Calculated properties

Task: estimate the r2SCAN result for trigonal Co1 Ir2 Pd1 Si2 (space group P3m1, trigonal) (-2% biaxial strain in the (0001) plane).
Answer: V/N 13 Å3/atom

Task: estimate the PET-MAD-S 1.6 (machine-learned potential) result for B2 lead monotelluride (at 3 GPa).
Answer: V/N 30 Å3/atom
Measurements on PbTe (Fm-3m) at ambient pressure find a volume of 33.36 Å³/atom (120 K, diffraction).

Task: estimate the r²SCAN+D3(BJ) result for C2H3P (space group Cmc21) (at 1.5 GPa).
Answer: V/N 11 Å3/atom

Q: What does PET-OMat-S (machine-learned potential) give for monoclinic Fe1 Pt5 (space group C2/m, monoclinic) (+1% biaxial strain in the (100) plane)?
A: The V/N is 15 Å3/atom.

Task: estimate the r2SCAN result for orthorhombic Al1 Mo5 (space group Cmmm, orthorhombic) (+1.5% biaxial strain in the (010) plane).
Answer: V/N 16 Å3/atom

Task: estimate the TM result for orthorhombic Nb2 Pd1 (space group Fmmm, orthorhombic).
Answer: V/N 17 Å3/atom

Task: estimate the r2SCAN result for Ag2CdSiTe4 (space group C2).
Answer: V/N 32 Å3/atom

Q: What does MACE-MPA-0 (machine-learned potential) give for orthorhombic Ca4 Mn3 Zn1 (space group Pmm2, orthorhombic)?
A: The V/N is 26 Å3/atom.

Q: What does r²SCAN+D3(BJ) give for rhombohedral C4 F6 (space group R-3m, rhombohedral) (+2% biaxial strain in the (0001) plane)?
A: The V/N is 14 Å3/atom.

Task: estimate the SevenNet-0 (machine-learned potential) result for rhombohedral barium metastannate (space group R-3m, rhombohedral).
Answer: V/N 16 Å3/atom
In experiments on BaSnO3 (Pm-3m), the volume is 13.87 Å³/atom (diffraction).

Task: estimate the r2SCAN result for trigonal Al1 In1 O6 W1 (space group P-31c, trigonal) (+1.2% biaxial strain in the (11-20) plane).
Answer: V/N 11 Å3/atom

Q: What does PBEsol give for tetragonal Al5 Cu1 Ti4 (space group P4/mmm, tetragonal)?
A: The V/N is 15 Å3/atom.

Q: What does r2SCAN give for rhombohedral Cd3 Hg1 S8 Zn4 (space group R3m, rhombohedral)?
A: The V/N is 22 Å3/atom.

Task: estimate the HSE06 result for orthorhombic Br1 F2 I3 Rb2 (space group Cmcm, orthorhombic) (Amm2 order with 50% unlike pairs).
Answer: V/N 36 Å3/atom

Q: What does r2SCAN give for tetragonal silver(II) sulphate (space group I-4, tetragonal)?
A: The V/N is 13 Å3/atom.

Q: What does r2SCAN give for tetragonal Ge2 Hf2 Mo1 (space group P4/mbm, tetragonal)?
A: The V/N is 17 Å3/atom.

Task: estimate the r²SCAN+D3(BJ) result for ZrTiMo2S8 (space group P-6m2).
Answer: V/N 19 Å3/atom

Task: estimate the r2SCAN result for orthorhombic O5 P2 Sr2 (space group Immm, orthorhombic).
Answer: V/N 20 Å3/atom

Q: What does HSE06 give for hexagonal Ba2 I6 Sr1 (space group P-62m, hexagonal)?
A: The V/N is 41 Å3/atom.

Q: What does PET-OMat-S (machine-learned potential) give for monoclinic Ge8 Pd3 Pt3 (space group Pm, monoclinic) (Pm order with 50% unlike pairs)?
A: The V/N is 18 Å3/atom.

Q: What does rev-vdW-DF2 give for trigonal I6 Nb1 V1 (space group P-31m, trigonal) (-0.75% uniaxial strain along [11-20]) (remark: doubtful)?
A: The V/N is 35 Å3/atom.

Task: estimate the PBEsol result for cubic Co4 Rh1 Ta1 (space group F-43m, cubic).
Answer: V/N 12 Å3/atom

Q: What does PBEsol give for Mg2ZrVN4 (space group P2/m)?
A: The V/N is 10 Å3/atom.

Q: What does BEEF-vdW give for K2NiF4-type La2NiO4 (remark: not the ground state; doubtful)?
A: The V/N is 14 Å3/atom.
As measured, it has a volume of 13.52 Å³/atom (diffraction).